First-principles data

(001) arsenic(II) sulfide surface in C2/c
functional: r2SCAN+rVV10
surface energy per unit area: 0.17 J/m2

(001) ZrTa2Pd9 surface in I4/mmm
functional: r2SCAN meta-GGA
surface energy per unit area: 1.95 J/m2

NaInSb in C2/m
functional: r2SCAN meta-GGA
compression modulus: 25 GPa

WGa31Sb24As8 in Cm
functional: r2SCAN+rVV10
remark: the magnetic order is undecided
magnetic moment: 0.02 Bohr magnetons per atom

Zn2TeS in Cm
functional: r2SCAN+rVV10
minimum anti-site pair energy: 4.52 eV

Y3Mg2Tl in P-3m1
functional: r2SCAN meta-GGA
average volume per atom: 27.2 A^3/atom

Au2(SeO3)2(SeO4) in Cmc2_1, (001) facet
functional: r2SCAN+rVV10
remark: may be polar
surface energy per unit area: 0.41 J/m2

clinohedrite (CaZnSiO4·H2O)
functional: r2SCAN for the defects, against the other code's G0W0 band edges
p-type pinning energy E_pin(p) − E_VBM(G₀W₀): 2.67 eV
depth of the n-type pinning level below the G₀W₀ quasiparticle CBM: 1.69 eV

(0001) NbSeS surface in P-3m1
functional: r2SCAN+rVV10
work function Φ: 5.68 eV

liberite (lithium beryllium silicate), element: Li
functional: r2SCAN+rVV10, harmonic
1D u_rms(Li) at 298 K (r2SCAN): 0.097 angstrom

GaSi3C3N in Pm
functional: HSE06 hybrid DFT
calculated smallest valence-to-conduction band separation at the same k-point: 4.22 eV
calculated Eg (with SOC): 3.60 eV

SrNi10Bi6 in Pnma
functional: r2SCAN meta-GGA
rigidity modulus: 19 GPa
Young's modulus: 53 GPa

Ti4VN4 in I4/m
functional: r2SCAN meta-GGA
maximum magnetic moment on an individual atom: 1.22 μB
μ_0M_s: 0.17 T
spin polarization ratio at the Fermi energy (absolute value): 36 %
magnetic energy difference ΔE = E_other − EFM (lowest-energy other order): 31 meV per magnetic atom

LiCa3OsO6 in R-3c
functional: r2SCAN meta-GGA
maximum magnetic moment on an individual atom: 1.31 μB
μ_0M_s: 0.00 T
magnetic energy difference ΔE = E_other − EFM (lowest-energy other order): -50 meV per magnetic atom
expt.: ordered moment 2.2 μB (for Os, neutron powder diffraction)

Ca6Sn2O in Fm-3m, Ni_i
functional: the study of a defect (r2SCAN, against HSE06's band edges)
ΔHf of the defect at EF = E_VBM + Eg/2 in its most favorable growth limit: 1.24 eV
formation energy of the interstitial with the Fermi level at midgap, referenced to the pure element: 0.98 eV

Ta2Pd3Se8 in Pbam, V_Se^{0}
functional: r2SCAN meta-GGA
change in total cell magnetization due to one vacancy: 0.00 μB

La2C in R-3m
functional: r2SCAN meta-GGA
mass per unit volume: 5.68 g/cc
formation energy with respect to competing phases: -32 meV per atom
cohesive energy of the solid: 5.38 eV atom⁻¹
DOS at EF: 0.62 per eV per atom

Sn2NbSb(PO4)6 in R3
functional: r2SCANh
calculated band gap: 4.69 eV

Ba2BiInSe5 in Cmc2_1
functional: r2SCAN+rVV10
formation energy: -1.45 eV atom⁻¹

Cd4TeSe3 in Pmm2, V_Te^{0}, Te-rich
functional: r2SCAN+rVV10
formation energy: 2.56 eV

BiPt2Te3 in P-3m1
functional: r2SCAN meta-GGA
magnetic moment: 0.00 Bohr magnetons per atom

Zr2Ir in I4/mcm
functional: DFT (PBEsol)
average volume per atom: 19.7 A^3/atom

L10 PtZn in P4/mmm, (102) surface
functional: r2SCAN+rVV10
work function Φ: 4.75 eV

(011) HfTi2N2 surface in Immm
functional: RPA, on RPBE's structures
CO adsorption energy (RPA): -2.10 eV

(130) Mo3N2 surface in Immm
functional: r2SCAN meta-GGA
work function Φ: 3.86 eV

Cu2MgSnTe4 in I-42m
functional: HSE06 hybrid DFT
calculated smallest valence-to-conduction band separation at the same k-point: 0.99 eV
mass per unit volume: 5.36 g/cc
formation energy with respect to competing phases: 1 meV per atom

(100) Dy3NSe3 surface in Pnma
functional: r2SCAN+rVV10
remark: 4f levels left out
χ (semilocal DFT): 3.80 eV
semilocal ionization energy: 5.26 eV

Be2PbSiP4 in I-4
functional: HSE06 hybrid DFT
calculated smallest valence-to-conduction band separation at the same k-point: 1.40 eV

6H-perovskite Ba3FeRu2O9
functional: r2SCAN meta-GGA
maximum magnetic moment on an individual atom: 3.77 μB
μ_0M_s: 0.00 T
spin polarization ratio at the Fermi energy (absolute value): 0.00 %
magnetic energy difference ΔE = E_other − EFM (lowest-energy other order): -15 meV per magnetic atom

ZrVAl in Amm2
functional: r2SCAN meta-GGA
equilibrium crystal shape (ECS) elongation: 1.01
Wulff shape flatness: 1.08
average surface energy γ_avg of the Wulff particle: 1.942 J/m2
nanoparticle formation energy (size 5 nm): -0.064 eV atom⁻¹

BaZn2O3 in Cmc2_1
functional: r2SCAN meta-GGA
magnetic moment: 0.00 Bohr magnetons per atom

GdB3O6 in C2/c, (10-1) surface
functional: r2SCAN meta-GGA
IP: 6.74 eV